| Crystal | Symmetry | System | Method | Remark | Result | experiment |
|---|---|---|---|---|---|---|
| Ru-Cu-Al compound Ru4CuAl5 | P4/mmm | - | AM05 | - | density of states N(E) averaged over approximately E_F ± 0.2 eV 0.611 states/eV per atom | - |
| lanthanum cobalt arsenide LaCoAs | I41md | - | PBEsol | - | ΔH_f -0.9 eV/atom | - |
| Y-Au-Ag compound YAuAg | I4mm | - | HSE06 | doubtful: it includes the strain energy of another functional's geometry | ΔH_f -0.6 eV/atom | - |
| C40 VSi2 | - | (11-20) biaxial strain, ε = +1% | r2SCAN | doubtful | elastic strain energy 3.728 meV atom⁻¹ | - |
| AlTaN2O | P4mm | at 10 GPa | HLE17 | doubtful | harmonic mean of the directional hole effective masses 1.325 m_0 | - |
| V2MoO6 | P-31m | +3.6% biaxial strain in the (0001) plane | CHGNet 0.3.0 (machine-learned potential) | - | cell volume per atom 11 Å³/atom | - |
| NbCrTi4Si2C8 | Pm | - | r2SCAN | - | ΔH_f -0.1 eV/atom | - |
| C18H4Cl4N4S4 | P-1 | external pressure of 1 GPa | HSE06+D3 | - | computed direct gap E_g,dir 2.011 eV | - |
| aluminum vanadium oxide AlVO3 | C2/m | FM configuration | HSE06 | - | largest on-site spin moment 1.855 Bohr magnetons | - |
| CoSb2-type IrN2 | - | (100) biaxial strain, ε = -2.25% | HSE06 | doubtful | harmonic mean of the directional hole effective masses 0.378 m_0 | - |
| Ba-Zn compound Ba5Zn6 | P-6m2 | - | r2SCAN | - | density 5.247 g/cm³; mean NN distance 3.097 angstrom; unit-cell parameter a 5.941 angstrom; unit-cell edge length c 11.17 angstrom; Zn-site bond distance averaged over the first neighbor shell 3.116 angstrom | - |
| Mg3PtPd8 | R-3m | - | PBEsol+DMFT | - | computed E_g 0.0 eV | - |
| Np-Rh-Sn compound Np2Rh2Sn | P4/mbm | +3% axial strain in the [001] direction | PBEsol | - | mean transverse strain ε_trans -1.224 % | - |
| C5FeO5 | C2/c | at 6 GPa | r2SCAN+rVV10 | doubtful | harmonic mean of the directional hole effective masses 5.357 m_0 | - |
| cesium indium antimonide Cs2InSb | P21/m | -0.5% axial strain in the [010] direction | RS-DDH | - | computed direct gap E_g,dir 0.968 eV | - |
| cesium rubidium copper antimonide CsRb4CuSb2 | R-3m | sheared by +0.75% between the [0001] and [1-100] axes | HSE06 | - | computed E_g 1.3 eV | - |
| Ti3NbC2N2 | R-3m | - | r2SCAN | - | cell volume per atom 10 Å³/atom | - |
| lanthanum bismuth oxide LaBiO4 | C2/c | - | PBEsol | - | ΔH_f -2.1 eV/atom | - |
| SnSSe | Ima2 | Ima2 configuration, 57% heteroatomic pairs | TASK | - | computed E_g 2.5 eV | SnSSe (alloy, P-3m1): band gap 1.59 eV (nanostructure, diffuse reflectance) |
| indium aluminum antimonide In3AlSb4 | Pc | - | r2SCAN | - | ΔH_f -0.2 eV/atom | - |
| CsVCl6 | F-43m | - | SCAN | - | cell volume per atom 32 Å³/atom | - |
| Sc-Ni-Pd-Zn compound Sc4NiPd2Zn | R-3m | - | HSE06 | - | incompressibility 105 GPa | - |
| yttrium scandium indium nitride Y2ScInN4 | C2/m | - | LAK | - | electron effective mass m* 0.40 m_0 | - |
| HfTiMo2N2 | Pm | - | MACE-MPA-0 (machine-learned potential) | without LO-TO splitting | highest optical phonon frequency at Γ 500 1/cm | - |
| AlSiO3 | P-31m | -2% axial strain in the [1-100] direction | HSE06 | - | mean transverse strain ε_trans 0.471 % | - |
| SeO2 | P42/mbc | -1.2% uniaxial strain along [100] | rev-vdW-DF2 | - | cell volume per atom 15 Å³/atom | unstrained SeO2 (P42/mbc): volume 14.65 Å³/atom (173 K, diffraction) |
| strontium zirconium titanium oxide Sr2ZrTiO6 | Fm-3m | - | PBEsol+U | - | cell volume per atom 13 Å³/atom | - |
| Co-Pt-Ni-Al compound CoPtNi3Al5 | I4mm | (001) biaxial strain, ε = +1.5% | r2SCAN | - | relative change in the (001) interplanar spacing -2.486 % | - |
| Au-Ag-Co-Sn compound Au7AgCoSn3 | Imm2 | - | optB88-vdW | doubtful | density of states N(E) averaged over approximately E_F ± 0.4 eV 0.490 states/eV per atom; spin polarization ratio near the Fermi energy -36.49 % | - |
| C4H8N2O4 | C2/m | sheared by +3.6% between the [100] and [010] axes | rVV10 | doubtful | electron effective mass m* 1.82 m_0 | - |
| chromium sulfide Cr2S3 | R-3c | - | PBEsol | - | net spin moment 0.0 μ_B/atom | - |
| KCuBi2O2Se2 | P-4m2 | on the lattice of AgCuBi2O2Se2 | LAK | - | computed direct gap E_g,dir 1.490 eV | - |